Computed values

Q: What does r2SCAN meta-GGA give for Cs2CrTe2 (Ibam)?
A: The density is 4.30 g cm⁻³, the E_hull (compound itself excluded from the hull) is -8 meV per atom, the atomisation energy per atom is 2.81 eV per atom and the DOS(E_F) is 0.52 per eV per atom.

Task: estimate the r2SCAN+rVV10 result for RbBr2F (P4/mmm).
Answer: density 3.81 g cm⁻³, E_hull (compound itself excluded from the hull) 5 meV per atom and atomisation energy per atom 2.65 eV per atom

Q: What does r2SCAN+U+rVV10 give for Tl3Fe2Br2Cl7 (C2/m)?
A: The V/N is 26 Å^3/atom.

Q: What does r2SCAN+rVV10 give for UO2(OH)2·H2O (Cm)?
A: The theoretical band gap E_g is 2.7 eV.

Q: What does r2SCAN meta-GGA give for ramsdellite TiO2 (Pnma)?
A: The V/N is 11 Å^3/atom.
As measured, it has a volume of 11.43 Å³/atom (diffraction).

Q: What does r2SCAN+U give for Al2V3Mo7O18 (P3)?
A: The heat of formation is -2.3 eV per atom.

Q: What does HSE06 hybrid DFT give for chalcopyrite lithium indium telluride?
A: The theoretical band gap E_g is 2.3 eV.
When it is measured, the band gap is 1.5 eV (tetragonal, direct).

Q: What does HSE06 hybrid DFT give for NaCr2O4 (Pnma)?
A: The HSE06 band gap is 0.21 eV.

Task: estimate the HSEsol result for Tl4CdF6 (I4/mmm).
Answer: total magnetic moment per atom 0.0 Bohr magnetons per atom

Q: What does r2SCAN+U+rVV10 give for CrTiO3 (P-1)?
A: The theoretical minimum direct energy gap is 1.00 eV.

Q: What does r2SCAN+U+rVV10 give for ZnFeCl4 (R-3m)?
A: The V/N is 21 Å^3/atom.

Q: What does DFT (PBE) give for ErRh2Si (Cmcm)?
A: The heat of formation is -1.0 eV per atom.

Task: estimate the r2SCAN meta-GGA result for WFeC (Pnma) (no spin).
Answer: shear modulus G 168 GPa and Young's modulus 434 GPa

Task: estimate the the learned potential PET-MAD, at its own relaxed structure and not DFT's result for CsLaCu2Se3 (P3m1).
Answer: volume from machine-learning force field relaxation without DFT refinement 26.66 Å^3/atom, energy of formation from structural optimisation using only a machine-learning force field -1.179 eV per atom and ΔE_hull from MLFF-only structural relaxation 110 meV per atom

Q: What does r2SCAN meta-GGA give for NaMn3Ge4O12 (Im-3) (remark: the magnetic order is undecided)?
A: The total magnetic moment per atom is 0.2 Bohr magnetons per atom.

Task: estimate the r2SCAN+rVV10 result for Ag3Au5Se4 (P-1).
Answer: heat of formation 0.0 eV per atom

Task: estimate the HSEsol result for CsAuTe (I4/mmm).
Answer: V/N 50 Å^3/atom
In the lab, CsAuTe (Pmma) shows a volume of 39.55 Å³/atom (diffraction).

Q: What does HSEsol give for Rb2CuInBr6 (I4/m)?
A: The V/N is 30 Å^3/atom.

Q: What does r2SCAN meta-GGA give for HgPd2F6 (P21/m)?
A: The total magnetic moment per atom is 0.0 Bohr magnetons per atom.

Q: What does r2SCAN+U give for MgMnAl2O6 (R3) (remark: the magnetic order is undecided)?
A: The largest site-resolved magnetic moment is 2.64 μB, the J_s is 0.39 T and the E(lowest non-FM order) − E(FM) is 0.0 meV per magnetic atom.

Task: estimate the r2SCAN meta-GGA result for Re4CoIr (Amm2).
Answer: shear modulus G 182.7 GPa and Young's modulus 469 GPa

Task: estimate the r2SCAN meta-GGA result for LiMnCl3 (R3c).
Answer: maximal altermagnetic spin-splitting energy 0.06 eV and altermagnetic (AM) stabilisation energy ΔE = min(E_non-AM) − min(E_AM) 13.9 meV per magnetic atom

Q: What does r2SCAN+rVV10 give for TlNbS3 (Pnma)?
A: The density is 5.71 g cm⁻³, the E_hull (compound itself excluded from the hull) is 1 meV per atom and the atomisation energy per atom is 4.59 eV per atom.

Task: estimate the DFT (PBE) result for SmPd2Sn (P6_3/mmc).
Answer: density 9.45 g cm⁻³ and DOS(E_F) 0.54 per eV per atom

Q: What does r2SCAN meta-GGA give for LiSn (I4_1/a)?
A: The V/N is 23 Å^3/atom.
Measurements on LiSn (P2/m) find a volume of 20.53 Å³/atom (diffraction).

Task: estimate the an optimally tuned hybrid with spin-orbit coupling result for CsTl4AlS4 (I-4).
Answer: theoretical band gap E_g 2.6 eV

Q: What does r2SCAN meta-GGA give for VCrNi2Si2 (P2_1/m)?
A: The largest site-resolved magnetic moment is 2.94 μB, the J_s is 0.00 T, the modulus of the electron spin polarization P(E_F) is 0.0 % and the E(lowest non-FM order) − E(FM) is -67 meV per magnetic atom.

Q: What does r2SCAN meta-GGA give for Rh8Hg3Zn2Sn3 (Pm-3m)?
A: The total magnetic moment per atom is 0.0 Bohr magnetons per atom.

Q: What does DFT (PBE) give for GdMoO4 (P2/c)?
A: The largest site-resolved magnetic moment is 6.76 μB, the J_s is 0.92 T and the modulus of the electron spin polarization P(E_F) is 100 %.

Task: estimate the r2SCAN+rVV10 result for Bi2ZnO6 (P4_2/mnm).
Answer: shear modulus G 59 GPa and Young's modulus 156 GPa

Q: What does r2SCAN fit to orders, Monte Carlo give for MgMn2Cr2Se6 (R-3) (transition: Curie)?
A: The T_C from J_ij fitted to energies of spin configurations is 184 K.

Q: What does HSE06 hybrid DFT give for K3Ag3BiSb (R3m)?
A: The theoretical minimum direct energy gap is 1.65 eV.